V5Pt (Cmmm) by r2SCAN meta-GGA => V/N 13.5 Å3/atom
Ga<sub>3</sub>CuCa (F222) by PET-MAD-S 1.6 (machine-learned potential) => V/N 18.2 Å3/atom
Pt<sub>3</sub>Cu<sub>2</sub>La (Cmmm) by r2SCAN+SOC => V/N 17.3 Å3/atom
Al<sub>4</sub>Cu<sub>3</sub>Ni (P4/mmm) by optB86b-vdW => V/N 12.8 Å3/atom
Nb<sub>2</sub>HfTe<sub>6</sub> (P-31m) by SCAN+rVV10 => V/N 27.5 Å3/atom
Sn<sub>2</sub>Nb<sub>3</sub>Hf (Amm2) by DFT (PBEsol) (remark: doubtful: it relaxed to a cell whose proportions differ from the given one's by over 8%) => V/N 19.2 Å3/atom
Ga<sub>3</sub>Pd<sub>2</sub>Sr (P6/mmm) by DFT-LDA => V/N 17.7 Å3/atom
K2NaOBr (P4/mmm) by r2SCAN meta-GGA => V/N 25.0 Å3/atom
Sr4NiPtZn2N2 (I4/mmm) by MS-B86bl => V/N 22.5 Å3/atom
TlCdSbTe (R3m) by DFT (PBEsol) => V/N 35.6 Å3/atom
ordered Cd<sub>0.8</sub>Hg<sub>0.2</sub>Se<sub>0.2</sub>Te<sub>0.8</sub> (I-4), -2.4% strain applied along the [110] axis by Stillinger-Weber (force field) => V/N 32.3 Å3/atom
ordered AlAs<sub>0.8</sub>Sb<sub>0.2</sub> (I-4m2) by r2SCAN meta-GGA => V/N 24.1 Å3/atom
Cu<sub>2</sub>LuLaO<sub>2</sub>Se<sub>2</sub> (P4mm) by DFT (PBEsol) => V/N 16.4 Å3/atom
downeyite (SeO<sub>2</sub>), under biaxial strain of -3% in the (001) plane by rVV10 => V/N 14.3 Å3/atom; vs measured: unstrained SeO2 (P42/mbc): volume 14.65 Å³/atom (173 K, diffraction)
Cu<sub>2</sub>TlCsCl<sub>4</sub> (I222) by r2SCAN meta-GGA => V/N 30.7 Å3/atom
Ag<sub>2</sub>MgSrSi<sub>2</sub> (P-3m1) by r2SCAN meta-GGA => V/N 20.8 Å3/atom
Mo3SSe4Te (Cm), -1.2% biaxial strain in the (100) plane by DFT-LDA => V/N 19.9 Å3/atom
AgBO<sub>2</sub> (C2/m) by MACE-MPA-0 (machine-learned potential) => V/N 13.4 Å3/atom
zinc-blende MgSe (F-43m), -1.5% biaxial strain in the (110) plane by PET-MAD-S 1.6 (machine-learned potential) => V/N 25.9 Å3/atom
RbNa2OCl (P4/mbm) by r2SCAN meta-GGA => V/N 22.9 Å3/atom
MoNbN (P4/nmm), under biaxial strain of +1% in the (001) plane by vdW-DF3-opt2 => V/N 12.5 Å3/atom
Mo<sub>5</sub>Al (Cmmm) by r2SCAN meta-GGA => V/N 15.5 Å3/atom
Ti4TaCo3 (P4/mmm), -0.8% uniaxial strain along [110] by PET-OMat-S (machine-learned potential) => V/N 14.3 Å3/atom
Zn<sub>4</sub>BeS<sub>4</sub>Te (R3m) by HSEsol => V/N 19.9 Å3/atom